DFT results

Formula & Symmetry & Case & expt. & Theory & Remark & Result \\
\hline
wurtzite aluminum arsenide & P63mc, #186 & (11-20)-oriented surface, 12.1 Å thick film & bulk AlAs (F-43m): smallest direct gap = 3.02 eV (at room temperature) & MS2 & - & calculated smallest direct gap 1.948 eV \\
YScN2 & P4/mmm, #123 & (110)-oriented surface, 14.2 Å thick film & - & revPBE & doubtful: it includes the strain energy of another functional's geometry & surface energy 0.76 J/m² \\
Nb2RhGa & Pmmm, #47 & (110)-oriented surface, 9.3 Å thick film & - & WC & - & density of states within about 0.2 eV of the Fermi level 0.696 states/eV per atom \\
WSSe & P3m1, #156 & two-dimensional (2D) nanosheet, number of layers: 2 & - & r²SCAN+D3(BJ) & - & electron affinity 3.43 eV \\
Ta2Mo2CN3 & P3m1 & neutral Mo vacancy (site 2 of 2), 32-atom cell & - & GGA-PBEsol & - & mean outward shift of the defect site's first shell of neighbours 0.041 Å; largest shift of a host atom 0.145 Å \\
In6TeSSe4 & Cm, #8 & - & - & PBE+D3(BJ) & - & volume 29.6 Å³ per atom \\
cassiterite (tin dioxide) & - & (001)-oriented surface, 4.8 Å thick film & SnO2 (rutile, P42/mnm): ionisation energy = 8.5 eV & DFT-LDA & - & ionization energy 6.36 eV \\
TiNb2CN2 & Imm2, #44 & - & - & PET-MAD-S 1.6 (machine-learned potential) & - & lowest optical phonon at the zone centre (negative if imaginary) 124.8 cm⁻¹ \\